Simulation summary

| compound | symmetry | case | method | V/N [Å3/atom] | experimental value |
|---|---|---|---|---|---|
| CsLiSnBr6 | P312 | - | DFT (r2SCAN) | 38 | - |
| BaScAgS2Se | Cmcm | at 1 GPa | DFT (r2SCAN) | 24 | - |
| Ca4PAsBr2 | P2/m, no. 10 | - | DFT (r2SCAN) | 28 | - |
| copper germanium selenide (Cu2GeSe3) | Cmc21, no. 36 | - | PET-MAD-S 1.6 (machine-learned potential) | 22 | Cu2GeSe3 (Cc): volume 21.48 Å³/atom (293 K, diffraction) |
| BaIn2Ga2 | I4/mmm, no. 139 | - | hybrid DFT (HSE06) | 26 | - |
| Y2PTe | C2/m, no. 12 | - | DFT (r2SCAN) | 26 | - |
| Sc2Mg | Cmcm, no. 63 | - | DFT (r2SCAN) | 24 | - |
| AgV2Ga4 | I4/mmm, no. 139 | - | DFT (r2SCAN) | 16 | - |
| Hf3Nb5Ru4 | I4/mmm, no. 139 | -2% uniaxial strain along [001] | SevenNet-l3i5 (machine-learned potential) | 18 | - |
| VNi5 | P4/mmm, no. 123 | - | MACE-MPA-0 (machine-learned potential) | 11 | - |
| LuScTa2O8 | P2, no. 3 | - | PET-OMAD-S (machine-learned potential) | 12 | - |
| BaGa2Te4 | P4/nbm, no. 125 | - | r²SCAN+D3(BJ)-ATM | 35 | - |